crystal  symmetry  functional  result  experiment
plutonium(III) oxysulfide (Pu₂O₂S)  P3̄m1  r2SCAN shifted to the HSE06 gap  ordinary refractive index at 589 nm 2.95; refractive index n_c at 589 nm 3.25  -
RaNiOsO₆  P312  r2SCAN+U shifted to the HSE06 gap  ordinary refractive index at 589 nm 2.73; refractive index n_c at 589 nm 2.70  -
PbFCl-type NdSF  -  r2SCAN shifted to the HSE06 gap  ordinary refractive index at 589 nm 2.49; refractive index n_c at 589 nm 2.27  refractive index 2.04 (tetragonal, PbFCl type, least principal value, immersion)
SrBr2·2H2O  C2/c  r2SCAN shifted to the HSE06 gap  n (λ = 589 nm, E nearly ⊥ ab) 1.72; RI at 589 nm (vibration direction 6° from a) 1.78; refractive index n along [010] at λ = 589 nm 1.78  -
K2LaCeO4  P2/m  r2SCAN+U shifted to the HSE06 gap  n(589 nm, E ⊥ ab) 1.80; refractive index n along [010] at λ = 589 nm 1.90; a-axis refractive index at 589 nm 1.90  -
Ca₄As₃  Pbam  r2SCAN+rVV10 shifted to the HSE06 gap  a-axis refractive index at 589 nm 3.36; refractive index n along [010] at λ = 589 nm 3.46; refractive index n_c at 589 nm 3.47  -
CdGeIrO₆  P3̄1c  r2SCAN shifted to the HSE06 gap  ordinary refractive index at 589 nm 4.07; refractive index n_c at 589 nm 2.91  -
ordered NpBr₁.₅Cl₁.₅  P6̄  r2SCAN+rVV10 shifted to the HSE06 gap  ordinary refractive index at 589 nm 2.01; refractive index n_c at 589 nm 2.06  -
AcAgOSe  P4/nmm  r2SCAN shifted to the HSE06 gap  ordinary refractive index at 589 nm 2.76; refractive index n_c at 589 nm 2.68  -
Rb3W2Cl9  P63/mmc  r2SCAN+U+rVV10 shifted to the HSE06 gap  ordinary refractive index at 589 nm 1.95; refractive index n_c at 589 nm 2.06  -
lithium ytterbium tetraphosphate (LiYbP₄O₁₂)  C2/c  r2SCAN shifted to the HSE06 gap  refractive index n along [010] at λ = 589 nm 1.54; refractive index nearly perpendicular to (100) at a wavelength of 589 nm 1.55; n at 589 nm along the indicatrix axis 9° from the crystallographic c axis 1.57  -
Na₄La₃BiS₈  R3̄m  r2SCAN shifted to the HSE06 gap with spin–orbit coupling  ordinary refractive index at 589 nm 2.67; refractive index n_c at 589 nm 2.46  -
CsAgOsBr6  P312  r2SCAN+rVV10 shifted to the HSE06 gap  ordinary refractive index at 589 nm 1.52; refractive index n_c at 589 nm 1.96  -
Rh2O3(II)-type Fe2O3  Pbcn  r2SCAN+U shifted to the HSE06 gap  a-axis refractive index at 589 nm 2.56; refractive index n along [010] at λ = 589 nm 2.67; refractive index n_c at 589 nm 2.52  Fe2O3 (R-3c): refractive index 3.01 (at 671 nm, in the basal plane); Fe2O3 (hematite, R-3c): refractive index 2.94 (single crystal, at 589 nm, along c, 298 K)
CsRb₂Ag₃P₂  R3̄m  r2SCAN+rVV10 shifted to the HSE06 gap  ordinary refractive index at 589 nm 3.34; refractive index n_c at 589 nm 2.99  -
C₁₀H₁₁CdNO₈  P1̄  r2SCAN+rVV10 shifted to the HSE06 gap  RI at 589 nm (vibration direction 23° from a) 1.59; n at 589 nm along the indicatrix axis 42° from the crystallographic c axis 1.87; RI at 589 nm (vibration direction 47° from b) 1.89  -